crystal  space group  case  measured  theory  remark  result
SSeZr  Pnma  -  -  PET-MAD-S 1.6 (machine-learned potential)  -  average volume per atom 21.9 Å³/atom
nickel boride (Ni<sub>5</sub>B<sub>3</sub>)  Fmmm  -  -  r²SCAN  -  density of states N(E) averaged over approximately E<sub>F</sub> ± 0.4 eV 0.461 states/eV per atom
Au-Cu compound Au<sub>2</sub>Cu  Pnma  -  -  GGA-PBEsol  -  cell length a 5.541 Å; unit-cell parameter b 3.987 Å; cell parameter along the c axis 8.268 Å; calculated density 16.64 g cm⁻³; average nearest-neighbor distance 2.680 Å; closest atom–atom distance 2.675 Å
(11-20)-oriented ordered InP<sub>0.6</sub>As<sub>0.4</sub> surface  R-3m  slab thickness = 3.9 Å  -  HSE06  doubtful  electron affinity χ 4.45 eV
ilmenite-type calcium stannate  -  -  band gap = 4.4 eV (powder, optical absorption)  HISS  -  calculated largest E<sub>g</sub> near the Fermi energy 5.997 eV; calculated E<sub>gap</sub> (HOMO-LUMO) 5.997 eV
ordered YTe<sub>0.5</sub>S<sub>0.5</sub>  R3m  iodine substitutional on tellurium (I<sub>Te</sub>), 1/13 substitution  -  vdW-DF-cx  doubtful: it includes the strain energy of another functional's geometry  substitution energy 0.74 eV
Co3PdNi  R3m  (11-20) surface, 5.1 Å film  -  GGA-PBEsol  -  work function φ 4.57 eV
barium copper phosphide (BaCu<sub>4</sub>P<sub>2</sub>)  C2/m  -  -  r²SCAN+SOC  -  density of states N(E) averaged over approximately E<sub>F</sub> ± 0.4 eV 0.341 states/eV per atom